When LiPbAs (space group P63mc) is calculated with r2SCAN, averaged at 300 K, the mean hole effective mass mh* is 0.46 m0.
When dicesium oxide (space group No. 164) is calculated with a calculation of effective masses (r2SCAN on HSE06+D3's structure, without spin-orbit coupling), the mean hole effective mass mh* is 1.54 m0, the electron DOS mass is 0.39 m0, the lightest principal electron mass is 0.38 m0, the m*e along the heaviest axis is 0.43 m0, the energy separation to the next conduction band at the CBM is 1.92 eV and the density of states effective mass of holes mdh is 4.97 m0.
We ran r2SCAN, averaged at 300 K on PbSr3S4 (space group No. 221) and found that its mean hole effective mass mh* is 0.21 m0.
When HgLiSeBr (space group No. 25) is calculated with a calculation of effective masses (r2SCAN on HSE06's structure, without spin-orbit coupling), the mean hole effective mass mh* is 0.36 m0, the electron DOS mass is 0.26 m0, the lightest principal electron mass is 0.12 m0, the m*e along the heaviest axis is 0.51 m0, the energy separation to the next conduction band at the CBM is 1.63 eV and the density of states effective mass of holes mdh is 1.06 m0.
When Na3VSe4 (space group I-43m) is calculated with r2SCAN, averaged at 300 K, the mean hole effective mass mh* is 0.747 m0.
We ran r2SCAN, averaged at 300 K on cadmium silicon diphosphide (space group No. 122) and found that its mean hole effective mass mh* is 0.45 m0. Experiment gives CdSiP2 (I-42d) a hole mass of 0.7 m_e (chalcopyrite).
When TlGa(BO3)2 (space group R-3) is calculated with r2SCAN, averaged at 300 K, the mean hole effective mass mh* is 1.89 m0.
When ordered AgBr0.25Cl0.75 (space group No. 221) is calculated with r2SCAN, averaged at 300 K, the mean hole effective mass mh* is 0.778 m0.
We ran r2SCAN, averaged at 300 K on Ra2Pb(BO3)2 (space group C2/m) and found that its mean hole effective mass mh* is 1.30 m0.
We ran r2SCAN, averaged at 300 K on HfCuNaSeS2 (space group No. 63) and found that its mean hole effective mass mh* is 0.55 m0.
We ran r2SCAN+rVV10, averaged at 300 K on Sc2YSe3Cl3 (space group No. 13) and found that its mean hole effective mass mh* is 0.65 m0.
When SeS2 (space group P-3m1) is calculated with r2SCAN+D4, averaged at 300 K, the mean hole effective mass mh* is 0.69 m0.
When α-caesium lead triiodide is calculated with r2SCAN, averaged at 300 K, the mean hole effective mass mh* is 0.172 m0.
When Y2Br3 (space group C2/m) is calculated with r2SCAN, averaged at 300 K, the mean hole effective mass mh* is 5.14 m0.
We ran r2SCAN+D4, averaged at 300 K on PoS2 (space group P-3m1) and found that its mean hole effective mass mh* is 0.66 m0.
When In3AsSe2Br2 (space group No. 44) is calculated with r2SCAN+rVV10, averaged at 300 K, the mean hole effective mass mh* is 0.70 m0.
We ran r2SCAN, averaged at 300 K on bismuth orthoniobate (space group No. 88) and found that its mean hole effective mass mh* is 1.56 m0.
We ran a calculation of effective masses (r2SCAN on HSE06's structure, without spin-orbit coupling) on Cr3In5O12 (space group No. 199) and found that its mean hole effective mass mh* is 32.34 m0, its lowest hole effective mass in any crystal direction is 32.34 m0, its highest hole effective mass in any crystal direction is 32.34 m0, its density of states effective mass of holes mdh is 15.71 m0, its vertical energy spacing from the valence band edge to the next band below is 0.10 eV and its minimum VB1–VB2 splitting over states near the VBM is 0.00 eV.
We ran r2SCAN, averaged at 300 K on Cu2BaO2 (space group No. 141) and found that its mean hole effective mass mh* is 1.624 m0.
We ran a calculation of effective masses (r2SCAN on HSE06's structure, without spin-orbit coupling) on lithium metagallate (space group No. 122) and found that its mean hole effective mass mh* is 2.32 m0, its electron DOS mass is 0.41 m0, its lightest principal electron mass is 0.39 m0, its m*e along the heaviest axis is 0.43 m0, its energy separation to the next conduction band at the CBM is 3.10 eV and its density of states effective mass of holes mdh is 6.63 m0.
We ran r2SCAN, averaged at 300 K on CdI2-type magnesium diiodide (space group No. 164) and found that its mean hole effective mass mh* is 1.16 m0.
We ran r2SCAN, averaged at 300 K on LaAcO2Te (space group I4mm) and found that its mean hole effective mass mh* is 0.61 m0.
We ran a calculation of effective masses (r2SCAN on HSE06's structure, without spin-orbit coupling) on CuBaSbSe3 (space group No. 63) and found that its mean hole effective mass mh* is 0.30 m0, its electron DOS mass is 1.28 m0, its lightest principal electron mass is 0.11 m0, its m*e along the heaviest axis is 3.75 m0, its energy separation to the next conduction band at the CBM is 0.07 eV and its density of states effective mass of holes mdh is 0.48 m0.
We ran r2SCAN, averaged at 300 K on AgHg2AsBr2 (space group Pna21) and found that its mean hole effective mass mh* is 2.54 m0.
We ran r2SCAN, averaged at 300 K on BeGeN2 (space group No. 115) and found that its mean hole effective mass mh* is 0.88 m0.
When Mg6SbAsN2 (space group No. 123) is calculated with a calculation of effective masses (r2SCAN on HSE06's structure, without spin-orbit coupling), the mean hole effective mass mh* is 0.44 m0, the electron DOS mass is 0.46 m0, the m*e along the heaviest axis is 0.28 m0, the energy separation to the next conduction band at the CBM is 1.25 eV, the density of states effective mass of holes mdh is 0.96 m0 and the lowest hole effective mass in any crystal direction is 0.36 m0.
We ran a calculation of effective masses (r2SCAN on HSE06+D3's structure, without spin-orbit coupling) on ordered BiSI0.5Br0.5 (space group No. 25) and found that its mean hole effective mass mh* is 0.73 m0, its electron DOS mass is 0.87 m0, its lightest principal electron mass is 0.08 m0, its m*e along the heaviest axis is 1.83 m0, its energy separation to the next conduction band at the CBM is 0.01 eV and its density of states effective mass of holes mdh is 1.76 m0.
When SnLu2Se4 (space group No. 227) is calculated with r2SCAN+rVV10, averaged at 300 K, the mean hole effective mass mh* is 0.60 m0.
We ran r2SCAN, averaged at 300 K on beryllium silicon nitride (space group No. 26) and found that its mean hole effective mass mh* is 1.72 m0.
When Mn2Cs3GeCl9 (space group No. 194) is calculated with r2SCAN+rVV10, averaged at 300 K, the mean hole effective mass mh* is 1.79 m0.
We ran r2SCAN+D4, averaged at 300 K on 2H-WS2 (space group P63/mmc) and found that its mean hole effective mass mh* is 0.68 m0. As measured, WS2 (single layer, P63/mmc) has a hole mass of 0.4 m_e (monolayer, film, 110 K, ARPES).
We ran r2SCAN+rVV10, averaged at 300 K on Ga4FeAs4Se (space group No. 8) and found that its mean hole effective mass mh* is 0.56 m0.